Calculated properties

Formula; Symmetry; System; experiment; Functional; Result
AlPd₂; I4/mmm, No. 139; -; -; r2SCAN meta-GGA; bulk modulus 169 GPa
TcIn₃Ba₄O₁₂; Im3̄m, No. 229; -; -; r2SCAN meta-GGA; "shear modulus G 70 GPa; E 178 GPa"
MoTaTe₃I; Pmna, No. 53; -; -; r2SCAN+rVV10; formation energy -0.34 eV per atom
NbZrGe; P4/nmm, No. 129; -; -; r2SCAN meta-GGA; atomic volume 18.7 A^3/atom
CuGd₃O₆; P1̄, No. 2; -; -; HSE06 hybrid DFT; "largest site-resolved magnetic moment 6.87 μ_B; μ_0M 0.00 T; FM stabilisation energy against the most favourable competing order -2 meV per magnetic atom"
Ti₄MgC₂N₃; R3̄m, No. 166; (101̄10) surface; -; r2SCAN meta-GGA; r2SCAN E_ads(H₂, molecular) -0.12 eV
NiAs-type MoN; -; -; MoN (P63mc): shear modulus 190 GPa (ultrasonic sound velocities); r2SCAN meta-GGA; "shear modulus G 238 GPa; E 588 GPa"
AlVMn₂; Fm3̄m, No. 225; -; -; r2SCAN meta-GGA; "mass density 5.62 g/cm3; energy above the convex hull of competing phases -32 meV/atom; cohesive energy per atom 4.04 eV per atom; electronic density of states at the Fermi level N(E_F) 0.42 per eV per atom"
SiCH₂; P3m1, No. 156; -; -; HSE06 hybrid DFT; calculated smallest direct gap 6.26 eV
AuAg₂F; R3m, No. 160; -; -; r2SCAN meta-GGA; "mass density 11.56 g/cm3; energy above the convex hull of competing phases 107 meV/atom"
Au₂PdZr; Pmmn, No. 59; (001) surface; -; r2SCAN meta-GGA; work function φ 4.52 eV
AlLaI₆; P1̄, No. 2; (010) surface; -; r2SCAN meta-GGA; specific surface energy 0.02 J m⁻²
Zr25Te48; P2/m; -; -; r2SCAN meta-GGA; "mass density 5.99 g/cm3; energy above the convex hull of competing phases -2 meV/atom; cohesive energy per atom 4.51 eV per atom; electronic density of states at the Fermi level N(E_F) 0.27 per eV per atom"
BiLiO₃; C2/m, No. 12; (001) surface, slab: large; -; the study of adsorption in HSE06 (starting from r2SCAN's structures); E_ads of OH (HSE06) 2.58 eV
Hf₂GeTe₂; R3̄m, No. 166; -; -; r2SCAN meta-GGA; "shear modulus G 22 GPa; E 55 GPa"
In₃Cu₇Pd₈; Cmmm, No. 65; (331) surface; -; r2SCAN+rVV10; work function φ 4.78 eV
CoTaB₃; Cmcm, No. 63; (111) surface, no spin; -; r2SCAN meta-GGA; work function φ 4.58 eV
Ni₂KSi₂F; I4/mmm, No. 139; -; -; r2SCAN meta-GGA; bulk modulus 66 GPa
KSbS₂; C2/c, No. 15; -; -; HSE06 hybrid DFT; formation energy -0.80 eV per atom
Be₃B₁₃N₁₅; R3m, No. 160; -; -; r2SCAN meta-GGA; atomic volume 6.4 A^3/atom
SnPbK₂I₂Cl₄; P2₁/c, No. 14; -; -; G0W0 from r2SCAN (with r2SCAN's spin-orbit coupling added); "calculated G0W0+SOC direct band gap 2.73 eV; calculated G0W0+SOC direct–fundamental gap difference 0.00 eV"
VAcO₃; C2/c, No. 15; (311̄) surface; -; r2SCAN meta-GGA; specific surface energy 1.35 J m⁻²
InAgGeSe₂S₂; C2, No. 5; Ga(Ge) defect; -; the study of a defect (r2SCAN, along one configuration coordinate); "acceptor-related photoluminescence bandwidth (room temperature) 0.29 eV; total Huang-Rhys (HR) factor of the defect centre 11.8"
InAu₃O₆; C2/m, No. 12; -; -; r2SCAN meta-GGA; atomic volume 14.4 A^3/atom